Simulation summary

We ran GGA-PBE on a (11-20)-oriented surface of Cd2SeTe [R3m, #160] (film 4.5 angstroms in thickness) and found that its calculated lowest direct band-gap energy E_dir is 1.948 eV.
We ran rev-vdW-DF2 on a sheet of GeSb2Te4 [R3m] (1 layer) and found that its calculated lowest direct band-gap energy E_dir is 0.568 eV.
In experiments on GeO2 (rutile, P42/mnm), the band gap is 4.68 eV. We ran GGA-PBE on α-cristobalite GeO2 [P41212] and found that its calculated lowest direct band-gap energy E_dir is 3.117 eV.
When a free-standing 2D crystal of GeSb2Se2Te2 [R3m, #160] (2-layer slab) is calculated with rev-vdW-DF2 (remark: doubtful: the gap is so narrow that the bands may be crossed or inverted), the calculated lowest direct band-gap energy E_dir is 0.163 eV.
As measured, bulk Ga0.5In0.5P (alloy, F-43m) has a band gap of 1.85 eV (direct). We ran HSE06@PBE on the (100) surface of InGaP2 [Pmn21] (4.0 Å film) and found that its calculated lowest direct band-gap energy E_dir is 2.728 eV.
When GaAlN2 [Pmn21, #31] is calculated with HSE06@PBE, the calculated lowest direct band-gap energy E_dir is 4.019 eV.
Experiment gives bulk Sb2SeTe2 (R-3m) a band gap of 0.34 eV (296 K, optical transmission). We ran HSE on a free-standing 2D crystal of tetradymite-type Sb2SeTe2 [R-3m, #166] (layer count 1) and found that its calculated lowest direct band-gap energy E_dir is 1.257 eV.
When the (001) surface of SrTe2 [Pa-3] (4.0 Å film) is calculated with HSE06@PBE, the calculated lowest direct band-gap energy E_dir is 2.249 eV.
In experiments on bulk Nb2O5 (orthorhombic, Pbam), the band gap is 3.5 eV. When a (010)-oriented surface of Nb2O5 (niobium(V) oxide) [Pmmn, #59] (film 6.4 angstroms in thickness) is calculated with r2SCAN+D3(BJ), the calculated lowest direct band-gap energy E_dir is 3.248 eV.
We ran GGA-PBEsol on the (100) surface of TlGaSe2 [I4/mcm] (3.9 Å film) and found that its calculated lowest direct band-gap energy E_dir is 0.930 eV.
We ran HSE on a (11-20)-oriented surface of In2Ga3As4Sb [R3m, #160] (film 8.4 angstroms in thickness) and found that its calculated lowest direct band-gap energy E_dir is 1.631 eV.
Experiment gives MgTa2O6 (P42/mnm) a band gap of 4.28 eV (absorption edge in optical transmission). When MgTa2O6 [P42/mnm] is calculated with HSE06@PBE, the calculated lowest direct band-gap energy E_dir is 4.800 eV.
When cubic CsO4Cl [F-43m] is calculated with GGA-PBEsol, the calculated lowest direct band-gap energy E_dir is 5.335 eV.
Measurements on bulk SiC (3C, F-43m) find a smallest direct gap of 5.8 eV (X5v-X1c critical point transition, assigned with band calculation, reflectivity). When a (110)-oriented surface of 3C-silicon carbide [F-43m, #216] (13.9 Å thick hydrogen-passivated film) is calculated with HSE06@PBE, the calculated lowest direct band-gap energy E_dir is 2.685 eV.
We ran HSE06@PBE on the (010) surface of AlBN2 [Cm] (5.4 Å film) and found that its calculated lowest direct band-gap energy E_dir is 3.494 eV.
When a free-standing 2D crystal of In2SeS [P-3m1, #164] (layer count 1) is calculated with DFT-LDA, the calculated lowest direct band-gap energy E_dir is 1.695 eV.
When a (010)-oriented surface of CdAs [Pbca, #61] (film 11.7 angstroms in thickness) is calculated with HSE06@PBE, the calculated lowest direct band-gap energy E_dir is 1.072 eV.
In the lab, Bi2Te2Se (R-3m) shows a band gap of 0.3 eV. We ran HSE06@PBE on Bi2Te2Se [R3m] and found that its calculated lowest direct band-gap energy E_dir is 0.702 eV.
When a (010)-oriented surface of Hg2Zn3S4Se [Imm2, #44] (film 5.9 angstroms in thickness) is calculated with HSE, the calculated lowest direct band-gap energy E_dir is 2.026 eV.
In experiments on BN (hexagonal (h-BN), P63/mmc), the smallest direct gap is 6.45 eV (film, doped, 300 K, photocurrent excitation spectroscopy). When a (110)-oriented surface of cubic boron nitride (film 7.6 angstroms in thickness) is calculated with GGA-PBEsol, the calculated lowest direct band-gap energy E_dir is 2.987 eV.
When a free-standing 2D crystal of SnF4 (tin(IV) fluoride) [I4/mmm, #139] (layer count 1) is calculated with HSE06@PBE, the calculated lowest direct band-gap energy E_dir is 6.792 eV.
When a (010)-oriented surface of Sr2HfO4 [Pbam, #55] (film 5.2 angstroms in thickness) is calculated with PBE0@PBE, the calculated lowest direct band-gap energy E_dir is 4.943 eV.
We ran PBE0@PBE on a (001)-oriented surface of MgGeO2 [Pnma, #62] (film 5.0 angstroms in thickness) and found that its calculated lowest direct band-gap energy E_dir is 5.348 eV.
When a free-standing 2D crystal of WMoTe4 [Pmmn, #59] (2-layer slab) is calculated with HSE06@PBE, the calculated lowest direct band-gap energy E_dir is 1.428 eV.